PBE+D3(BJ) run on monoclinic InS (indium sulfide) (C2/m) finished: mean atomic volume = 23 Å3/atom [measured: InS (Pnnm): volume 23.29 Å³/atom (diffraction)]
PET-MAD-S 1.6 (machine-learned potential) run on Na2Ni2CS (P4mm), -2% biaxial strain in the (001) plane (remark: doubtful: it relaxed to a cell whose proportions differ from the given one's by over 8%) finished: mean atomic volume = 18 Å3/atom
GGA-PBEsol run on K2TlGaBr6 (Fm-3m) finished: mean atomic volume = 34 Å3/atom
GGA-PBE run on monoclinic ordered Ga0.25Al0.75As (P2/m), +1% equibiaxial strain in (100) finished: mean atomic volume = 19 Å3/atom